At the r²SCAN level, γ-WAg$_{2}$O$_{4}$ shows a formation energy from the elements of -1.39 eV/atom. In experiments on WAg2O4 (phase not stated), the formation enthalpy is -221.2 kcal/mol (298 K).
According to r²SCAN, MnMg$_{2}$B$_{6}$ in Pbam has a formation energy from the elements of -0.27 eV/atom.
According to r²SCAN, Au$_{2}$PtSr$_{3}$ in Cmmm has a formation energy from the elements of -0.79 eV/atom.
According to r²SCAN+rVV10, LaTl$_{5}$Br$_{8}$ in I$\bar{4}$ has a formation energy from the elements of -1.34 eV/atom.
According to r²SCAN, Ga$_{2}$Sc in I4$_{1}$/amd has a formation energy from the elements of -0.56 eV/atom.
At the r²SCAN+rVV10 level, C8H18N3S3V in P21 shows a formation energy from the elements of -0.17 eV/atom.
According to r²SCAN+rVV10, 1T-PdS$_{2}$ has a formation energy from the elements of -0.25 eV/atom. Experiment gives PdS2 (Pbca) a formation enthalpy of -78.21 kJ/mol (298 K, experimental value quoted from the compilation of Kubaschewski et al.).
According to r²SCAN+rVV10, Sr$_{4}$Sb$_{2}$N in I4/mmm has a formation energy from the elements of -1.12 eV/atom.
At the r²SCAN level, CuPdF4 in Pc shows a formation energy from the elements of -1.60 eV/atom.
At the r²SCAN level, ZnNi$_{2}$Sc$_{2}$ in P4/mbm shows a formation energy from the elements of -0.43 eV/atom.
According to r²SCAN+U+rVV10, Rb2MgVBr6 in R-3m has a formation energy from the elements of -1.68 eV/atom.
According to r²SCAN+U, Li$_{4}$NiMn$_{3}$P$_{4}$O$_{16}$ in Pm has a formation energy from the elements of -2.46 eV/atom.
At the r²SCAN level, AlZn$_{8}$Cu$_{2}$ in C2/m shows a formation energy from the elements of 0.00 eV/atom.
According to r²SCAN, Ni$_{2}$Mg$_{3}$Y$_{3}$ in C2/m has a formation energy from the elements of -0.19 eV/atom.
According to r²SCAN, Au$_{2}$CaSb in Fm$\bar{3}$m has a formation energy from the elements of -0.53 eV/atom.
According to r²SCAN, ZnCo4Se8 in F-43m has a formation energy from the elements of -0.37 eV/atom.